[PET-OMAD-S (machine-learned potential)] MgCd2ZnSe4 [P-42m]: formation energy = -0.74 eV per atom
[LDA] Pb₄SiGe₅ [Cm, No. 8]: formation energy = 0.19 eV per atom
[MACE-MPA-0 (machine-learned potential)] LiIrAs₂O₆ [R3, No. 146] (remark: doubtful: it relaxed to a cell whose proportions differ from the given one's by over 8%): formation energy = -1.27 eV per atom
[r2SCAN+rVV10] SrZn₂AlSi [Imm2, No. 44]: formation energy = -0.37 eV per atom
[r2SCAN+rVV10] Hf₃N₂ [R3m, No. 160]: formation energy = -1.65 eV per atom
[PBEsol] In₂Al₂Sb₃As [R3m, No. 160]: formation energy = -0.12 eV per atom
[SevenNet-l3i5+D3(BJ) (machine-learned potential)] Rb₂H₂Se [C2/c, No. 15]: formation energy = -0.61 eV per atom
[PBEsol] Rh5Cu [P4/mmm]: formation energy = 0.04 eV per atom
[SCAN] Sc₃Ru₃Ge₂Si [P-62m, No. 189] (remark: doubtful: it includes the strain energy of another functional's geometry): formation energy = -1.02 eV per atom
[HSE06+D3(BJ)] BiTlSe₃ [R3m, No. 160]: formation energy = -0.28 eV per atom
[AM05] Ti₂Cu₂Si₂AsP [P4mm, No. 99]: formation energy = -0.62 eV per atom
[PBEsol] Ba₂Sb [Fm-3m, No. 225]: formation energy = -0.87 eV per atom
[TM] BaCuGe₃ [I4mm, No. 107]: formation energy = -0.43 eV per atom
[r2SCAN] Mg₄HgO₅ [I4/m, No. 87]: formation energy = -2.32 eV per atom
[revTPSS] AgInTe2 [P-4m2]: formation energy = -0.17 eV per atom; vs experiment: AgInTe2 (I-42d): formation enthalpy -115 kJ/mol (at 298 K, by electromotive force measurements)
[LDA] Cu₂HfP₂ [P-3m1, No. 164]: formation energy = -0.68 eV per atom